DFT results

At the r2SCAN+U level, CaLuFeO4 in P4/nmm shows a calculated bandgap energy of 2.7 eV.

At the r2SCAN level, Ba2ZnAs2 in Ibam shows a crystallographic density D_x of 5.29 g/cm3, an E_compound − E_competing phases of -64 meV per atom and an E_coh of 3.42 eV/atom.

According to r2SCAN+U, orthorhombic MnTeO3 in Pnma, no. 62 has a crystallographic density D_x of 5.83 g/cm3.

At the r2SCAN level, hexagonal Rh2AlPb in P6_3/mmc, no. 194 shows a net spin moment of 0.0 μB per atom.

According to derived from the RPA on formation and cohesion (on PBEsol's orbitals), Li2Ca5B2N6 in P2/m has a RPA formation energy per N atom of -2.49 eV.

According to PBE, hexagonal Cs7PTe2 in P6_3/mmc, no. 194 has a crystallographic density D_x of 3.62 g/cm3, an E_compound − E_competing phases of 41 meV per atom and an E_coh of 2.00 eV/atom.

According to r2SCAN+rVV10, gamma-SeO2 has a volume of 14 Å³/atom. When SeO2 (P42/mbc) is measured, the volume is 14.58 Å³/atom (139 K, diffraction).

According to r2SCAN, Ca4MnTe5 in R-3m has a highest magnetic moment on any atom of 4.56 μB, a μ_0M of 0.00 T and an energy by which FM order is favored over the best competing order of -1 meV per magnetic atom.

At the r2SCAN+rVV10 level, tetragonal ZrMnPO in P4/nmm, no. 129 shows a formation enthalpy of -1.9 eV/atom.

According to PBE, orthorhombic LiCaAs in Pnma, no. 62 (ISPIN = 1) has a crystallographic density D_x of 3.25 g/cm3 and an E_coh of 3.23 eV/atom.

According to the learned potential PET-MAD, at its own relaxed structure and not DFT's, rhombohedral BaLa2Si2O8 in R-3m, no. 166 has a mean atomic volume of the MLFF-optimized structure of 13.16 Å³/atom, a ML-potential energy of formation for structures optimised with the same potential of -3.434 eV/atom and a MLIP energy above competing phases (MLIP-relaxed structures) of 55 meV per atom.

According to r2SCAN+rVV10, Mg2RuH4 in Cmcm has a calculated bandgap energy of 1.1 eV.

At the HSE06 level, orthorhombic CuSi2N3 in Cmc2_1, no. 36 shows a calculated lowest direct bandgap of 3.79 eV, a crystallographic density D_x of 4.52 g/cm3 and an E_compound − E_competing phases of 106 meV per atom.

At the r2SCAN level, triclinic Pb2(PO4)I in P-1, no. 2 shows a formation enthalpy of -1.8 eV/atom.

At the PBE level, orthorhombic CaMgSc2O5 in Cmcm, no. 63 shows a net spin moment of 0.0 μB per atom.

According to HSE06, NaCu3Se2 in P2/c has a net spin moment of 0.0 μB per atom.